First-principles data

high-pressure clinoenstatite (MgSiO₃) (C2/c) by DFT-HSE06 -> volume 10 Å³ per atom [experimental value: MgSiO3 (Pbca): volume 10.43 Å³/atom (diffraction)]
CaZnO2 (Pmmn), +2.4% biaxial strain in the (001) plane by PET-OMAD-S (machine-learned potential) -> volume 12 Å³ per atom
B₆P₂AsSb₃ (P3m1) by SevenNet-l3i5 (machine-learned potential) -> volume 15 Å³ per atom
Ni₅Pt₃ (I4̄m2) by DFT-PBEsol -> volume 12 Å³ per atom
Rh5Al3 (Cmmm), +1% biaxial strain in the (010) plane by DFT-HSE06 -> volume 14 Å³ per atom
Ge₇C (P4̄3m), (111) plane strained biaxially by +0.8% by DFT-PBEsol -> volume 20 Å³ per atom
TaCuGa₂ (P4/mmm) by PET-OMat-S (machine-learned potential) -> volume 15 Å³ per atom
CoPdAs (P4/nmm) by DFT-r2SCAN -> volume 14 Å³ per atom
HfVSb (I4/mmm), (110) plane strained biaxially by +1% by BEEF-vdW -> volume 20 Å³ per atom
SrAsH (R3m), (0001) plane strained biaxially by +0.75% by DFT-r2SCAN -> volume 23 Å³ per atom
La2CoIr3B4C2 (P-4m2) by DFT-PBEsol -> volume 13 Å³ per atom
C₂H₈N₆NiS₂ (P2₁/c), under an applied pressure of 4 GPa by r2SCAN+rVV10 -> volume 9 Å³ per atom [experimental value: C2H8N6NiS2 (P21/c) at ambient pressure: volume 10.35 Å³/atom (293 K, diffraction)]
BaNbAs₂ (P6₃/mmc) by DFT-PBEsol -> volume 24 Å³ per atom
ZnTe (P6₄22), under an applied pressure of 2 GPa by DFT-HSE06 -> volume 25 Å³ per atom [experimental value: ZnTe (F-43m) at ambient pressure: volume 28.22 Å³/atom (diffraction)]
CsInBiH (P3m1), (0001) plane strained biaxially by +1% by MACE-MPA-0 (machine-learned potential) -> volume 34 Å³ per atom
TaSn₂ (P6₄22) by DFT-PBEsol -> volume 20 Å³ per atom [experimental value: TaSn2 (Fddd): volume 22.04 Å³/atom (diffraction)]
Co₇Pt (Fm3̄m), (001) plane strained biaxially by +3% by DFT-PBEsol -> volume 11 Å³ per atom
Zn₅SeTe₄ (Cm), uniaxial strain ε = +2% along [001] by DFT-r2SCAN -> volume 28 Å³ per atom
moganite (SiO₂), (010) plane strained biaxially by +1.6% by DFT-r2SCAN -> volume 13 Å³ per atom [experimental value: unstrained SiO2 (C2/c): volume 12.67 Å³/atom (298 K, diffraction)]
Nb₅B₆ (Cmmm), (001) plane strained biaxially by +1% by MACE-MPA-0 (machine-learned potential) -> volume 11 Å³ per atom
InAlPAs (Pmm2), uniaxial strain ε = +3% along [001] by DFT-PBEsol -> volume 24 Å³ per atom
PbHg₂MgTe₄ (R3m) by DFT-HSE06 -> volume 38 Å³ per atom
Ti₂Rh (I4/mmm), under an applied pressure of 10 GPa by r2SCAN+SOC -> volume 14 Å³ per atom
Rh₆Pt (C2/m) by r2SCAN+rVV10 -> volume 14 Å³ per atom
LiCa2AlSe4 (I-4) by DFT-HSE06 -> volume 29 Å³ per atom
V₂CSb (P6₃/mmc) by r2SCAN+D3(BJ)-ATM -> volume 13 Å³ per atom
antiperovskite Sc₃PbB by DFT-PBEsol -> volume 20 Å³ per atom [experimental value: volume 19.75 Å³/atom (diffraction)]
Ba₃TiO₅ (P4̄3m) by MS2 -> volume 20 Å³ per atom
ZrCoSi (Pnma), (100) plane strained biaxially by +3% by HISS -> volume 15 Å³ per atom
In₂CAt₂ (P3̄m1) by r2SCAN+D3(BJ) -> volume 26 Å³ per atom
Cu₂Ag (P6₃/mmc) by DFT-PBEsol -> volume 14 Å³ per atom
SrCaN₄ (C2) by DFT-PBEsol -> volume 14 Å³ per atom